orthorhombic B3AsO6 (P212121) | DFT (r2SCAN) | E_hull (compound itself excluded from the hull): 20 meV per atom
cubic LaLi3N2 (Ia-3), (111) facet | DFT (r2SCAN) | surface energy σ: 0.76 J m-2
tetragonal AlMgCaPN4 (I-4), (211) facet | DFT (r2SCAN) | surface energy σ: 2.05 J m-2
trigonal HfInKTeSe6 (P312) | r²SCAN+rVV10 | bulk modulus K: 23 GPa
monoclinic Hf6CuBi6S19Cl5 (P21/m) | r²SCAN+rVV10 | rigidity modulus: 18 GPa | tensile modulus: 46 GPa
rhombohedral SnNaB3 (R-3m) | DFT (r2SCAN) | formation enthalpy: 0.02 eV/atom
NdHoB2N4 (R32) | TASK (remark: 4f levels left out) | theoretical E_gap: 3.35 eV
monoclinic gallium sesquisulfide (Cc), carriers: holes | HSE06 with spin-orbit coupling where it matters, at 300 K | density of states effective mass of holes calculated with the HSE06 hybrid functional: 2.24 m_e
monoclinic GaInZn5O8 (P21/m) | DFT (r2SCAN) | rigidity modulus: 49 GPa | tensile modulus: 132 GPa
monoclinic MnBiO5 (C2/c) | hybrid DFT (HSE06) | theoretical E_gap: 1.45 eV
Hf3TiO2N4 (Ibca) | DFT (r2SCAN) | formation enthalpy: -2.37 eV/atom
tetragonal MgCs2H4 (I4/mmm) | hybrid DFT (HSE06) | theoretical E_gap: 4.06 eV
monoclinic GaIn6GdSe20 (P2) | r²SCAN+rVV10 | net magnetization: 0.00 Bohr magnetons per atom
orthorhombic CaSrNaSiO4F (Fmmm) | hybrid DFT (HSE06) | theoretical E_gap: 6.52 eV
KHg2GaS4 (I222) | r²SCAN+rVV10 | mass per unit volume: 5.25 g/cm3 | E_hull (compound itself excluded from the hull): 25 meV per atom | cohesive energy: 2.94 eV/atom
tetragonal RuZn8Mg31O40 (P4/mmm) | DFT (r2SCAN) | net magnetization: 0.00 Bohr magnetons per atom
monoclinic SnHgCs2Se4 (C2/c) | r²SCAN+rVV10 | theoretical E_g (direct): 1.21 eV
Ba4Zn4Ge19 (I-42m), (100) surface | DFT (r2SCAN) | surface energy σ: 0.72 J m-2
Gd2Cr3O12 (Fddd) | hybrid DFT (HSE06) | theoretical E_gap: 3.40 eV
triclinic Bi2Al31Sb15As16 (P1) | HSEsol | formation enthalpy: -0.38 eV/atom
monoclinic Ga3ZnHgAs3Se2 (Cc) | DFT (r2SCAN) | rigidity modulus: 34 GPa | tensile modulus: 86 GPa
orthorhombic Ru12Tl12O41 (Imm2), Vac_{O}[0] center | DFT (r2SCAN) | change in total supercell magnetisation on introducing a vacancy: -0.17 Bohr magnetons
orthorhombic Fe4MnSi3 (Amm2) | DFT (r2SCAN) (remark: the magnetic order is undecided) | net magnetization: 1.31 Bohr magnetons per atom; vs expt.: Fe4MnSi3 (alloy, P63/mcm): saturation moment per atom = 0.9523 μB (20 K, vibrating-sample magnetometry)
orthorhombic AuPr18Cs17S36 (Amm2) | HSEsol (remark: 4f levels left out) | theoretical E_gap: 2.97 eV